At the r²SCAN level, Rb2Nb7O18 (space group P-3m1, trigonal) shows a calculated electronic band gap of 0.00 eV.
According to HSE, Mg2AlO2N (space group I4/mmm, tetragonal) has a calculated electronic band gap of 5.59 eV.
According to HSE, Mg2ZnTeS2 (space group Cmc21, orthorhombic) has a calculated electronic band gap of 3.50 eV.
According to HSE, Ba8Zr3Ta4O24 (space group R-3m, rhombohedral) has a calculated electronic band gap of 4.44 eV.
At the HSE level, EuUO4 (space group Cmmm, orthorhombic) shows a calculated electronic band gap of 1.45 eV.
According to HSE, GdCuHg6Zn8Se8S8 (space group Cm, monoclinic) has a calculated electronic band gap of 1.36 eV.
At the r²SCAN level, Pt3Ge2 (space group Ibam, orthorhombic) shows a calculated electronic band gap of 0.00 eV.
According to evGW0, Ca2BeZn3P4 (space group C2/m) has a calculated electronic band gap of 1.77 eV.
According to r2SCAN+D4, BiSbO2S (space group P21/c, monoclinic) has a calculated electronic band gap of 1.60 eV.
At the HSE level, Cs2Sn(IO3)6 (space group R-3, rhombohedral) shows a calculated electronic band gap of 4.61 eV.
At the HSE level, RbSr2Co5Ge5 (space group P4/nmm, tetragonal) shows a calculated electronic band gap of 0.00 eV.
According to optB86b-vdW, ScIn4O5(OH)Cl4 (space group P21/m, monoclinic) has a calculated electronic band gap of 0.29 eV.
According to HSE06 with spin-orbit coupling, Cd3ZnTe4 (space group P3m1, trigonal) has a calculated electronic band gap of 1.30 eV.
At the r²SCAN level, Ba7CuIr8F48 (space group P1, triclinic) shows a calculated electronic band gap of 0.06 eV.
According to r²SCAN, BiCu3S3 (space group P212121, orthorhombic) has a calculated electronic band gap of 0.87 eV. Experiment gives it an optical gap of 1.4 eV (direct forbidden Tauc fit, optical absorption).
According to HSE, fergusonite yttrium niobate (space group C2/c, monoclinic) has a calculated electronic band gap of 5.28 eV. When YNbO4 (C2/c) is measured, the band gap is 4.55 eV (monoclinic fergusonite, powder, UV-vis diffuse reflectance).